First-principles data

- FeSi-type RuSi (P213): PBEsol lattice constant a 4.690 Å, density 8.316 g/cm³, mean distance to the nearest neighbour 2.380 Å [lab value: a = 4.707 Å (B20), density = 8.3 g/cm³ (cubic, T^4)]
- VFeGe (P-62m): r2SCAN (remark: doubtful: it includes the strain energy of another functional's geometry) formation energy -0.15 eV per atom
- Pb3C2Ge (P63mc): PET-OMat-S (machine-learned potential) bulk modulus 53 GPa
- TiSnPTe2, free-standing 2D crystal: PBE density of states within about 0.2 eV of the Fermi level 0.493 states/eV per atom
- tetragonal lead titanium oxide: revTPSS volume 12.4 Å³ per atom [lab value: volume = 12.68 Å³/atom (298 K, diffraction)]
- TaWMo6 (Pm), -0.5% isotropic strain within the (001) plane: PBEsol volume 15.6 Å³ per atom
- WSe3 (P21/c): PBEsol (remark: doubtful: the gap is so narrow that the bands may be inverted) hole mass (harmonic mean over directions) 0.587 m_e
- Ti2SiGe (C2/m): r2SCAN formation energy -0.49 eV per atom
- ordered W0.125Mo0.875N (P2/m): PBE volume 10.1 Å³ per atom
- ordered Cd0.375Zn0.625S (P3m1), +2% uniaxial strain parallel to [1-100]: SevenNet-l3i5 (machine-learned potential) volume 22.5 Å³ per atom
- AgAsSe2 (R-3m): PBE volume 21.8 Å³ per atom [lab value: volume = 22.54 Å³/atom (diffraction)]
- Ti6BSn2 (P-62m): WC+SOC density of states within about 0.2 eV of the Fermi level 0.671 states/eV per atom
- MgSiO3 (R3c): HSEsol theoretical band gap 6.94 eV [lab value: MgSiO3 (enstatite, Pbca): band gap = 8.8 eV (300 K, normal-incidence specular reflectance)]
- SrMnCO2 (Pmmm), +2% uniaxial strain parallel to [100]: PBEsol volume 11.4 Å³ per atom
- titania (Pbcn), in the SnO2 lattice: PBEsol (remark: without LO-TO splitting) highest zone-center phonon frequency 700 cm⁻¹ [lab value: unstrained TiO2 (rutile, P42/mnm): highest zone-centre phonon = 826 cm⁻¹ (single crystal, B2g mode)]
- Si2C3 (I-4m2), -2.4% uniaxial strain along [001]: r2SCAN volume 9.3 Å³ per atom